{"formula": "In₂O₇V₂", "sg": "C2/m, #12", "xc": "r²SCANh", "calculated bandgap [eV]": 1.41}
{"formula": "Au₃TaTe₄", "sg": "P-43m, #215", "xc": "DFT-HSE06", "calculated bandgap [eV]": 1.76}
{"formula": "Au₃Zr₂", "sg": "P4/nmm, #129", "xc": "DFT-r2SCAN", "calculated bandgap [eV]": 0.00}
{"formula": "Al₅C₃N", "sg": "P6₃mc, #186", "xc": "DFT-HSE06", "calculated bandgap [eV]": 1.62, "observed": "Al5C3N (alloy, P63/mmc): band gap = 2.2 eV"}
{"formula": "Ga₄O₈Ti", "sg": "C2/m, #12", "xc": "DD-r²SCANH with spin-orbit coupling", "calculated bandgap [eV]": 5.29}
{"formula": "Ba₈O₂₄TaZr₇", "sg": "Pm-3m, #221", "xc": "r²SCAN0", "calculated bandgap [eV]": 0.00}
{"formula": "AuC₄₈Mg₃₁", "sg": "Cm, #8", "xc": "DFT-HSE06", "calculated bandgap [eV]": 0.76}
{"formula": "Ga₁₀O₁₉Si₂", "sg": "Pm, #6", "xc": "DFT-HSE06", "calculated bandgap [eV]": 4.50}